Calculated properties

At the r²SCAN level, neutral copper in an interstitial position in SnSi5Ge5C (space group Pm) (calculated in a cell of 24 atoms) shows a density of electronic states g(E) within roughly 0.4 eV on either side of the Fermi level of 0.131 states/eV per atom.
According to GGA-PBE, the Si2GeSn (11-20) surface (space group R3m) (6.2 Å thick hydrogen-passivated film) has a surface energy γ relative to the bulk crystal and gas-phase H2 of 0.133 J/m^2.
At the GGA-PBE level, the (100) surface of Mn2FeSn (space group Ama2) (6.4 Å film) shows a work function Φ of 4.31 eV.
At the GGA-PBEsol level, Zn4SeTe3 (space group Amm2) shows a G_Hill of 24.68 GPa, an E_VRH of 64.15 GPa and a ν_VRH of 0.299.
According to GGA-PBEsol, the (11-20) surface of NiFe (space group R-3m) (4.9 Å film) has a net magnetization of 1.70 μ_B/atom.
At the HSE level, a two-dimensional structure of BiSb7S6Se6 (remark: doubtful: it includes the strain energy of another functional's geometry) shows an enthalpy of mixing from the two-dimensional end members Bi4S3Se3 and Sb4S3Se3 of the same structure type of -1.140 meV/atom.
According to PBE+D3(BJ), the (100) surface of LaCuAl3 (space group I4mm) (8.6 Å film) (remark: doubtful: it includes the strain energy of another functional's geometry) has a surface energy per unit area of 1.64 J/m^2.
At the GGA-PBE level, Al5P3As2 (space group R3m) shows a speed of sound (shear waves, polycrystal) of 3.922 km s⁻¹ and a Debye temperature from elastic constants of 463.8 K.
According to SevenNet-l3i5 (machine-learned potential), La2NiSi3 (space group P-6m2) has a volume per atom of 21.1 Å^3/atom.
At the r²SCAN level, the MoSi2-type AlAu2 (001) surface (space group I4/mmm) (8.8 Å thick) shows a calculated energy band gap of 0.00 eV. As measured, bulk AlAu2 (phase not stated) has a band gap of 0 eV (metallic, no gap).
At the GGA-PBE level, MoW2O9 (space group Cmmm) shows a compression modulus of 172 GPa.
According to r²SCAN+D3(BJ), neutral antisite sulfur on the gallium sublattice in In3GaSe2S2 (space group R3m) (+2.4% biaxial epitaxial strain on (0001) (ordered-phase indexing), 32-atom simulation cell) (remark: doubtful) has a net spin magnetisation per cell of 0.400 Bohr magnetons and a maximum site-projected spin moment of 0.085 Bohr magnetons.
According to LDA+SOC, BiSbSTe2 (space group R3m) (remark: doubtful: it includes the strain energy of another functional's geometry) has an enthalpy of formation of -0.23 eV per atom.
According to GGA-PBEsol, the (110) surface of In (space group Im-3m) (10.5 Å film) has a surface energy per unit area of 0.40 J/m^2. Experimentally, In (I4/mmm) has a mean surface energy of 0.63 J/m² (generally measured just below the melting point).
According to r²SCAN, the diamond cubic elemental silicon (001) surface (16.3 Å thick hydrogen-passivated film) has an ionization energy of 5.01 eV.
According to r²SCAN+D3(BJ), a sheet of W3S4Se2 (space group Cm) (2 layers) (remark: doubtful) has an electron affinity (EA) of 3.56 eV.
At the rev-vdW-DF2 level, a sheet of α-GeSe (space group Pnma) (3 layers) shows an electron affinity (EA) of 3.85 eV. As measured, GeSe (Pnma) has an electron affinity of 4.27 eV (ionisation energy less the band gap).
At the AM05 level, ZnPb (space group Pm-3m) (remark: doubtful) shows a density of electronic states g(E) within roughly 0.4 eV on either side of the Fermi level of 0.450 states/eV per atom.
At the MACE-MPA-0+D3(BJ) (machine-learned potential) level, a sheet of 1T-SnSe2 (space group P-3m1) (4 layers) shows an energy of cleavage of 0.39 J/m^2.
According to RPBE, the L11 NiCu (10-10) surface (5.7 Å thick) has a density of electronic states g(E) within roughly 0.2 eV on either side of the Fermi level of 1.036 states/eV per atom, a spin polarization ratio near the Fermi energy of -46.32 % and a maximum site-projected spin moment of 0.605 Bohr magnetons.
At the SevenNet-0+D3(BJ) (machine-learned potential) level, a neutral iodine-site vacancy (site 3 of 4) in plumbous iodide (space group P6_3mc) (36-atom host supercell, Pb-rich regime) shows a formation enthalpy of 0.34 eV.
According to GGA-PBE, the MgHgZnTe3 (100) surface (space group Imm2) (6.7 Å thick) (remark: doubtful: it includes the strain energy of another functional's geometry) has a surface energy per unit area of 0.27 J/m^2.
According to r²SCAN, a zirconium-for-hafnium substitution in Hf2Pd (space group I4/mmm) (10% Zr doping) (remark: doubtful) has a density of electronic states g(E) within roughly 0.4 eV on either side of the Fermi level of 0.626 states/eV per atom.
According to GGA-PBEsol, the hexagonal tungsten mononitride (11-20) surface (space group P-6m2) (5.7 Å thick) has a work function Φ of 4.54 eV. When WN (phase not stated) is measured, the work function is 5 eV.
At the GGA-PBE level, the TaNbSb2 (010) surface (space group Imm2) (9.3 Å thick) shows a work function Φ of 4.66 eV.
According to GGA-PBEsol, the Nb2CN (10-10) surface (space group R-3m) (3.6 Å thick) has a density of electronic states g(E) within roughly 0.2 eV on either side of the Fermi level of 0.486 states/eV per atom.
At the r²SCAN+D3(BJ) level, Bi substituting for Mo in 2H-MoSe2 (space group P63/mmc) (1 in 8) shows an a-axis length of 3.411 angstrom, a c lattice constant of 12.81 angstrom, an average bond length at the dopant site (6 nearest neighbors) of 2.742 angstrom and a relative variation of the volume per atom of 5.154 %.
According to r²SCAN, a neutral Sb-on-Al antisite in AlSb (space group Cmcm) (32-atom cell) has a density of electronic states g(E) within roughly 0.4 eV on either side of the Fermi level of 0.343 states/eV per atom.
At the HSE level, a sheet of InGaSSe (space group R3m) (1 layer) shows a calculated energy band gap of 2.28 eV.
According to GGA-PBE, a thin (010)-oriented layer of PbBi (ca. 13 Å thick, in the ordered crystal's own setting, outermost Pb sites occupied by In) has a density of electronic states g(E) within roughly 0.2 eV on either side of the Fermi level of 0.494 states/eV per atom.
At the r²SCAN level, the wurtzite magnesium telluride (10-10) surface (4.0 Å thick) shows an electron affinity (EA) of 2.58 eV.
According to vdW-DF-C09, a magnesium-for-silicon substitution (site 3 of 4) in SiGe (space group P1) (1 of 16 replaced) has a calculated electronic gap between occupied and empty levels of 0.000 eV.